{"compound": "Ti2CuAl5", "space_group": "P4/mmm", "method": "DFT (r2SCAN)", "volume per atom [A^3/atom]": 14.9}
{"compound": "trigonal Mg6CoGe2H7", "space_group": "#164", "method": "DFT (r2SCAN)", "volume per atom [A^3/atom]": 12.3}
{"compound": "monoclinic HgCdP4", "space_group": "#7", "method": "r2SCAN+rVV10", "volume per atom [A^3/atom]": 22.9}
{"compound": "CaSi2", "space_group": "P63/mmc", "method": "r2SCAN+rVV10", "volume per atom [A^3/atom]": 20.7, "experiment": "CaSi2 (P-3m1): volume = 22.25 Å³/atom (diffraction)"}
{"compound": "cubic nickel(II) telluride", "space_group": "#216", "method": "r2SCAN+rVV10", "volume per atom [A^3/atom]": 22.5, "experiment": "NiTe (P63/mmc): volume = 18.45 Å³/atom (diffraction)"}
{"compound": "orthorhombic KAlSn", "space_group": "#62", "method": "DFT (r2SCAN)", "volume per atom [A^3/atom]": 27.7}
{"compound": "spinel CuRh2S4", "space_group": "#227", "method": "DFT (r2SCAN)", "volume per atom [A^3/atom]": 16.8, "experiment": "volume = 16.76 Å³/atom (diffraction)"}
{"compound": "C14 SrMg2", "space_group": "#194", "method": "DFT (r2SCAN)", "volume per atom [A^3/atom]": 31.4, "experiment": "volume = 31.40 Å³/atom (diffraction)"}
{"compound": "Li3PS4", "space_group": "R3m", "method": "DFT (r2SCAN)", "volume per atom [A^3/atom]": 18.5}
{"compound": "tetragonal Ge2SbTe2", "space_group": "#139", "method": "DFT (r2SCAN)", "volume per atom [A^3/atom]": 27.3}
{"compound": "rhombohedral Zn2GaSbO6", "space_group": "#146", "method": "DFT (r2SCAN)", "volume per atom [A^3/atom]": 10.4}
{"compound": "hexagonal LaNiSb", "space_group": "#194", "method": "r2SCAN+rVV10", "volume per atom [A^3/atom]": 23.5}
{"compound": "rhombohedral K2Ag3BH4", "space_group": "#146", "method": "r2SCAN+rVV10", "volume per atom [A^3/atom]": 18.9}
{"compound": "tetragonal Li2SiP2", "space_group": "#115", "method": "DFT (r2SCAN)", "volume per atom [A^3/atom]": 15.8}
{"compound": "hexagonal CaCN3H3", "space_group": "#174", "method": "r2SCAN+rVV10", "volume per atom [A^3/atom]": 9.8}
{"compound": "rhombohedral Ti2BC", "space_group": "#166", "method": "DFT (r2SCAN)", "volume per atom [A^3/atom]": 10.7}
{"compound": "Y2TiAl3", "space_group": "R-3m", "method": "DFT-PBEsol", "volume per atom [A^3/atom]": 20.4}
{"compound": "triclinic SrCa3SnS5", "space_group": "#1", "method": "DFT (r2SCAN)", "volume per atom [A^3/atom]": 24.6}
{"compound": "cubic LiSiSb", "space_group": "#216", "method": "DFT (r2SCAN)", "volume per atom [A^3/atom]": 19.5}
{"compound": "orthorhombic zinc sulphate", "space_group": "#63", "method": "r2SCAN+rVV10", "volume per atom [A^3/atom]": 10.9, "experiment": "ZnSO4 (Pnma): volume = 11.48 Å³/atom (diffraction)"}
{"compound": "trigonal KSrAu2Sb2", "space_group": "#164", "method": "r2SCAN+rVV10", "volume per atom [A^3/atom]": 29.8}
{"compound": "rhombohedral KBeB3O6", "space_group": "#146", "method": "DFT (r2SCAN)", "volume per atom [A^3/atom]": 12.4}
{"compound": "2H-tungsten disulfide", "space_group": "#194", "method": "r2SCAN+rVV10", "volume per atom [A^3/atom]": 18.1, "experiment": "volume = 17.68 Å³/atom (diffraction)"}
{"compound": "orthorhombic TlPb2S2Cl", "space_group": "#67", "method": "r2SCAN+rVV10", "volume per atom [A^3/atom]": 27.8}